Calculated properties

At the r2SCAN meta-GGA level, orthorhombic Ga2Pt5Zn (Cmmm, no. 65) shows a cell volume per atom of 15 Å3/atom.
At the r2SCAN meta-GGA level, orthorhombic Rb2Te2Zn (Ibam, no. 72) shows a heat of formation of -1.1 eV per atom.
According to r2SCAN+rVV10, the (001) orthorhombic Ba2S4Ti surface (Pnma, no. 62) has an E_vac − E_CBM (semilocal DFT) of 2.45 eV and a semilocal IP of 4.85 eV.
At the the study of a defect (r2SCAN, along one configuration coordinate) level, a Mg atom occupying an In lattice site in stannite-type CuInS4Zn2 shows a full width at half height of the defect luminescence band at 300 K of 0.18 eV.
According to r2SCAN meta-GGA, orthorhombic InLuO3 (Ibca, no. 73) has a calculated electronic band gap of 2.5 eV.
According to r2SCAN meta-GGA, beta′-AgZn (Pm-3m) has a ρ_calc of 9.29 g/cm^3, an energy relative to competing phases of 17 meV atom⁻¹, an atomization energy per atom of 2.20 eV per atom and a DOS(EF) of 0.23 per eV per atom.
According to r2SCAN+rVV10, 1T-Se2Zr has a cell volume per atom of 26 Å3/atom.
According to a hydrogen-like model (on r2SCAN+rVV10's band mass), interstitial Cl in SnGeTe2 (Pm) (remark: a hydrogen-like estimate) has an acceptor level above the VBM of 0.00 eV and a distance of the deepest charge transition level from the closer band edge of 0.00 eV.
At the r2SCAN meta-GGA level, orthorhombic DyMnOs (Cmcm, no. 63) shows a heat of formation of -0.3 eV per atom.
According to a search for other structures (r2SCAN+D4, from learned potentials' guesses), orthorhombic SeSi (Cmc21, no. 36) has an energy of the lowest competing structure found in a search relative to this crystal of 17 meV atom⁻¹.
At the r2SCAN meta-GGA level, the (101) monoclinic C4Nb4Ti surface (C2/m, no. 12) shows a surface formation energy of 2.1 J/m2.
At the the study of a defect (r2SCAN+rVV10, against HSE06's band edges) level, an As atom occupying a Se lattice site in orthorhombic Ge2SSe (Pmc21, no. 26) shows a ΔHf of the defect at EF = E_VBM + Eg/2 in its most favorable growth limit of 0.42 eV.
According to r2SCAN meta-GGA, a neutral Mg monovacancy in rhombohedral MgN2Ti (R-3m, no. 166) (at the Mg-rich extreme) has a defect formation enthalpy ΔHf of 4.9 eV.
According to r2SCAN+rVV10, RhAsPo (P213) has a heat of formation of -0.4 eV per atom.
According to r2SCAN, against HSE06's band edges, interstitial H in Sr2SnO4 (Cmce) has an EC − ED of 0.95 eV, a distance of the deepest charge transition level from the closer band edge of 0.95 eV, an acceptor level above the VBM of 3.66 eV and an E_f(H_i⁺) at the VBM referenced to H2(g) of -1.83 eV.
According to r2SCAN+U, cubic Co7Nb8O48ScSr16 (Fm-3m, no. 225) has a calculated electronic band gap of 2.4 eV.
At the the study of adsorption in the RPA (on RPBE's orbitals and structures) level, the (101) tetragonal LiPd6Zr surface (P4/mmm, no. 123) shows an E_top − E_other for CO (RPA, most favorable other site) of 0.35 eV.
At the r2SCAN meta-GGA level, the (20-25) rhombohedral Al3Er2Ga surface (R-3m, no. 166) shows a WF of 3.5 eV.
At the r2SCAN+U level, tetragonal La2MoO6 (I41/acd, no. 142) (ISPIN = 1) shows a calculated Eg (direct) of 3.20 eV. Experiment gives La2MoO6 (I41/acd) an optical gap of 3.65 eV (at an unstated temperature, by reflection spectroscopy, on a powder).
According to r2SCAN meta-GGA, triclinic La4O18PtSi5 (P1, no. 1) has a cell volume per atom of 14 Å3/atom.
At the r2SCAN meta-GGA level, ZrBi2 (Pnnm) shows a heat of formation of -0.4 eV per atom.
According to r2SCAN meta-GGA, the (100) monoclinic Na2O4SiZn surface (Pc, no. 7) has a surface formation energy of 0.9 J/m2.
According to r2SCAN meta-GGA, orthorhombic FeGaMn14 (Cmmm, no. 65) has a heat of formation of 0.0 eV per atom.
At the r2SCAN+rVV10 level, cubic Al12Mo (Im-3, no. 204) shows a total magnetic moment per atom of 0.0 Bohr magnetons per atom.
At the r2SCAN+rVV10 level, the (112) monoclinic CdInLiSe3 surface (Cm, no. 8) shows a surface formation energy of 0.6 J/m2.
According to r2SCAN meta-GGA, tetragonal N4Na6W (P42/nmc, no. 137) has a cell volume per atom of 14 Å3/atom.
At the r2SCAN meta-GGA level, orthorhombic Er3Sb2Se (Immm, no. 71) shows a heat of formation of -1.6 eV per atom.
According to r2SCAN+rVV10, the (110) monoclinic Co2O8Te3 surface (C2/c, no. 15) has a surface formation energy of 0.6 J/m2.
According to r2SCAN meta-GGA, monoclinic MoTaTi (C2/m, no. 12) has a shear modulus of 73 GPa and a modulus of elasticity in tension of 195 GPa.
According to the study of a defect (r2SCAN, against HSE06's band edges), interstitial Li in Ca6Sn2O (Fm-3m) has a ΔHf of the defect at EF = E_VBM + Eg/2 in its most favorable growth limit of 1.42 eV and a formation energy of the interstitial with the Fermi level at midgap, referenced to the pure element of 1.38 eV.
According to r2SCAN meta-GGA, cubic Al6GeW (Pm-3, no. 200) has a shear modulus of 100 GPa and a modulus of elasticity in tension of 237 GPa.
According to HSE06 hybrid DFT, triclinic K2O18Te4U3 (P-1, no. 2) has a calculated electronic band gap of 3.6 eV.